Calculated properties

[PBE+D3(BJ)] monoclinic InSe: enthalpy of formation = -0.48 eV per atom [experimental value: InSe (phase not stated): formation enthalpy = -28.2 kcal/mol (298 K, combustion calorimetry)]
[PET-MAD-S 1.6 (machine-learned potential)] ordered Ta0.25Nb0.75N (Cmmm): volume = 10.8 Å3/atom
[DFT (PBE)] SrFe2Sn9 (P6/mmm): calculated E_CBM − E_VBM over the mesh k-points only (may exceed the true Eg, taken as 0 if below 0.1 eV) = 0.00 eV
[PBE+U] SnV3O4F6 (Fm-3m): enthalpy of formation = -2.52 eV per atom
[r2SCAN meta-GGA] Ge2ZrHfO6 (Pmm2): electron band mass = 0.52 m0
[HSE06@PBE] monoclinic AlNbO4, +4.5% equibiaxial strain in (100): calculated bandgap = 5.34 eV
[DFT (PBE)] ordered Zn0.8Hg0.2Te (Imm2): calculated smallest direct gap = 0.529 eV
[DFT (PBE)] fluorite-type CoSi2 (Fm-3m): volume = 12.8 Å3/atom [experimental value: volume = 12.87 Å³/atom (diffraction)]
[r2SCAN meta-GGA] ordered Sc0.5In0.5N (P4/mmm): lowest q = 0 optical phonon frequency ν_opt (minus sign if imaginary) = 163.3 cm-1
[PW91] rock-salt RbI (Fm-3m): calculated smallest direct gap = 3.802 eV [experimental value: band gap = 6.2 eV (at an uncertain temperature)]
[DFT-LDA] InGa2AlO6 (R3): enthalpy of formation = -2.45 eV per atom
[MACE-MPA-0+D3(BJ) (machine-learned potential)] CdCl2 (R-3m), +1.5% shear deformation between [1-100] and [0001]: lowest q = 0 optical phonon frequency ν_opt (minus sign if imaginary) = 119.1 cm-1
[r2SCAN meta-GGA] In6AlPAs6 (Cm), -1% equibiaxial strain in (010): lattice parameter a = 13.96 Å, unit-cell parameter b = 4.278 Å, c = 12.63 Å, ρ_calc = 5.293 g/cc, avg. NN distance rNN = 2.561 Å, shortest As nearest-neighbour distance = 2.450 Å
[rVV10] RuPBr (P-6m2), under 0.5 GPa: net magnetic moment μ = 0.60 μ_B/atom
[DFT (PBE)] Y3Sc4N7 (C2/m), C2/m order with 52% unlike pairs (remark: doubtful: the gap is so narrow that the bands may be crossed or inverted): calculated bandgap = 0.14 eV
[r2SCAN meta-GGA] Ag (Fm-3m): density of states within about 0.2 eV of the Fermi energy = 0.258 states/eV per atom, average band velocity magnitude at EF = 14.71 10⁵ m/s, shear modulus (VRH average) = 29.98 GPa, Young's modulus (Voigt–Reuss–Hill average) = 82.09 GPa, elastic constant C11 = 125.6 GPa, elastic constant C12 = 93.89 GPa [experimental value: shear modulus = 29 GPa (fcc), Young's modulus = 81 GPa (fcc, 293 K), C11 = 124 GPa (single crystal, 300 K), C12 = 93.4 GPa (single crystal, 293 K)]